cubic strontium titanium trioxide in Pm-3m, no. 221, cell parameters taken from BaTiO3 | GW (G₀W₀@PBEsol) | calculated electronic band gap 3.06 eV [measured: unstrained SrTiO3 (Pm-3m): band gap 3.2 eV (bulk)]
Ga2TeSe in P-6m2, no. 187, -2.4% strain applied along the [11-20] axis | r2SCAN+rVV10 | calculated electronic band gap 0.71 eV [measured: GaTe0.5Se0.5 (alloy, monoclinic, C2/m): band gap 1.8 eV (nanostructure, photoluminescence)]
GeSi5N8 in I-4, no. 82, (110)-plane biaxial strain: +3% | PBEsol+D3(BJ) | calculated electronic band gap 2.88 eV
Li2AgAl3O6 in C2/m, -2.4% biaxial strain in the (001) plane | PBE0@PBE | calculated electronic band gap 4.84 eV
GaAl2N3 in C222, +3% biaxial strain in the (100) plane | WC | calculated electronic band gap 2.89 eV [measured: GaAl2N3 (alloy, P63mc): band gap 4.87 eV (film, optical transmittance and reflectance)]
BeAl2O4 in Pnma | GGA-PBE | calculated electronic band gap 6.11 eV [measured: band gap 9.0 eV (approximate value)]
AgBiF4 in R-3m | GW (G₀W₀@PBE) | calculated electronic band gap 4.72 eV
LiBiTeO6 in Imma, no. 74 | r2SCAN meta-GGA | calculated electronic band gap 0.78 eV